Calculated properties

[GGA-PBEsol] RuLu₂LiO₆ (No. 14), on the lattice of LiLa2RuO6: largest atomic spin magnetic moment = 1.955 μB
[HSE06] GaV₃O₆ (No. 146), on the lattice of ScV3O6: largest atomic spin magnetic moment = 1.700 μB
[HSE06] FeLaSr₂O₆ (No. 225), on the lattice of Ba2LaFeO6: largest atomic spin magnetic moment = 2.900 μB
[rMS-RPBEl] Rb2MnF4 (I4/mmm) (remark: not the ground state): largest atomic spin magnetic moment = 4.635 μB
[MS-B86bl] Cu6SiO8 (F-43m): largest atomic spin magnetic moment = 0.586 μB
[optB86b-vdW+U] Ba2VO4 (I4/mmm): largest atomic spin magnetic moment = 0.982 μB
[r²SCAN] Cr₂Sr₃O₆ (No. 139): largest atomic spin magnetic moment = 2.420 μB
[HISS] RuLaBa₂O₆ (No. 148) (remark: not the ground state): largest atomic spin magnetic moment = 1.977 μB [measured: RuLaBa2O6 (P-1): ordered moment 1.96 μB (powder, for Ru, neutron diffraction)]
[GGA-PBEsol] SnMnNa₂Cl₆ (No. 146), on the lattice of Na2MnSnBr6: largest atomic spin magnetic moment = 4.431 μB
[PBE0] FeCaOSe (No. 4): largest atomic spin magnetic moment = 3.511 μB [measured: FeCaOSe (Cmc21): ordered moment 3.52 μB (for Fe, 5 K, powder neutron diffraction)]
[rMS-RPBEl] CrHfSi₂C₄ (No. 156): largest atomic spin magnetic moment = 2.122 μB
[HSE06] FeScBa₂O₆ (No. 225) (remark: not the ground state): largest atomic spin magnetic moment = 2.761 μB